Computed values

ZrO2 [P42/nmc], (100) surface, 3.6 Å film
functional: PBE0@PBE
computed band gap: 6.13 eV
observed: bulk ZrO2 (tetragonal, P42/nmc): band gap 5.8 eV

Ni2GaAl2 [P3m1], (11-20) slab, 4.0 Å thick film
functional: PBEsol
computed band gap: 0.00 eV

Si3N4, thin (0001)-oriented layer, thickness t ≈ 7 Å
functional: revTPSS
computed band gap: 2.07 eV

CdSb [Pbca], (010) slab, 12.2 Å thick film
functional: LDA
computed band gap: 0.36 eV
observed: bulk CdSb (orthorhombic, Pbca): band gap 0.48 eV

InGaAlAs3 [P3m1]
functional: HSE06@PBE
computed band gap: 0.87 eV

tetragonal InTe [I4/mcm], (100) slab, 8.6 Å thick film
functional: HSEsol
computed band gap: 1.02 eV
observed: bulk InTe (tetragonal TlSe-type, I4/mcm): band gap 0.4 eV (77 K, scanning tunnelling spectroscopy)

TaW [Cmmm]
functional: r2SCAN
computed band gap: 0.00 eV

Sr3Fe2O5 [Immm], (010) slab, 3.8 Å thick film
functional: r2SCAN
computed band gap: 0.95 eV

Bi4S4BrCl3 [Pm]
functional: HSE06
computed band gap: 2.54 eV

BaTe, thin (110)-oriented layer, approximately 10 Å thick, with Pb on the outermost Ba sites
functional: PBE0@PBE
computed band gap: 1.95 eV

Hf2VSe6, sheet
functional: PBE
computed band gap: 0.00 eV

rock-salt ZnO [Fm-3m]
functional: PBE0@PBE
computed band gap: 3.16 eV
observed: ZnO (phase not stated): band gap 3.2 eV (near room temperature)

SrCuSb [P6_3/mmc], (11-20) slab, 6.7 Å thick film
functional: PBE
computed band gap: 0.31 eV

SnSi3S8 [C2]
functional: PBEsol
computed band gap: 2.21 eV

NaLiCl2 [P4/mmm]
functional: revPBE+D3(BJ)
computed band gap: 5.97 eV

SrCaSbI [P4/mmm]
functional: HSE06+D4
computed band gap: 0.23 eV

FeCoPtNi9 [P3m1]
functional: LAK
computed band gap: 0.00 eV

Hf5ZrN6 [P-62m], (10-10) surface, 14.2 Å film
functional: r2SCAN
computed band gap: 0.00 eV

NbTeSe, nanosheet
functional: HSE06
computed band gap: 0.00 eV

zinc-blende AlAs [F-43m], (110) slab, 18.1 Å thick film
functional: HSE06@PBE
computed band gap: 1.57 eV
observed: bulk AlAs (cubic, F-43m): band gap 2.16 eV (indirect)

MoFeGa2Ge2 [P-4m2]
functional: r2SCAN
computed band gap: 0.00 eV

Hf2SnS6 [C2/m], nanosheet, 1L
functional: r2SCAN
computed band gap: 1.45 eV

SbPbAsO6 [P312], (11-20) slab, 10.4 Å thick film
functional: r2SCAN
computed band gap: 3.08 eV

r-BN [R3m], sheet, 1 layer
functional: LDA
computed band gap: 4.54 eV
observed: BN (R3m): optical gap 6.15 eV (film, 1 layer, 4 K, deep-UV reflectance contrast)

M-type LuTaO4, (010) slab, 5.4 Å thick film
functional: HSE06@PBE
computed band gap: 5.65 eV

CdZnO2 [Pmn2_1], (100) slab, 10.2 Å thick film
functional: HSE06@PBE
computed band gap: 2.16 eV

Sn2GeSi [C2/m], (001) surface, 15.0 Å film, hydrogen-capped
functional: PBE
computed band gap: 0.24 eV

Mo2N [P63/mmc]
functional: PBE
computed band gap: 0.00 eV
observed: Mo2N (phase not stated): band gap 0 eV (a metal, no gap)

Cd2SeTe [P3m1], (11-20) surface, 6.7 Å film
functional: HSE06@PBE
computed band gap: 2.37 eV

Cu [Fm-3m], (001) surface, 10.7 Å film
functional: PBE
computed band gap: 0.00 eV
observed: bulk Cu (Fm-3m): band gap 0 eV (a metal, no gap)

ferroelectric LiNbO3 [R3c]
functional: PBEsol
computed band gap: 3.49 eV
observed: optical gap 3.72 eV (single crystal, nominally pure, congruent composition (Li-deficient), optical transmission edge)

AlGa3P4 [P-43m]
functional: WC
computed band gap: 1.47 eV